DFT results

According to r2SCAN+rVV10, K2SnCl6 (R-3) has an energy of formation of -1.79 eV per atom. Experimentally, K2SnCl6 (Fm-3m) has a formation enthalpy of -1482 kJ/mol, or -1.707 eV/atom (powder, 298 K, experimental value quoted from the HSC Chemistry 8 database). According to r2SCAN+rVV10, Cl1 Dy1 S1 (Pmmn, No. 59) (remark: 4f moments left out) has a net moment of 0.00 μB per atom. At the r2SCAN, of the electrons alone, at long wavelengths level, lithium trisilicate (Cmc21, No. 36) shows a birefringence of 0.025 and a refractive index of 1.555. According to r2SCAN+rVV10, shannonite dilead oxycarbonate (gap: HSE06, wavelength: 589, thickness: 500) has a theoretical Kane energy of the transition across the least direct gap of 0.52 eV. According to r2SCAN, for the best-conducting or the mean polarisation, HfBe2 (P6/mmm) has an energy of the lowest plasmon for the best-conducting or the mean polarisation of 18.21 eV. According to r²SCAN, intermetallic Y3RhAu (R3, No. 146) has a net moment of 0.00 μB per atom. According to HSE06 with spin-orbit coupling, PbLa2S4 (lead lanthanum sulfide) (I-42d, No. 122) has a theoretical band gap of 2.54 eV. According to r²SCAN, ScGaO3 (scandium gallium oxide) (R3c, No. 161) has a volume of 10.6 Å³ per atom.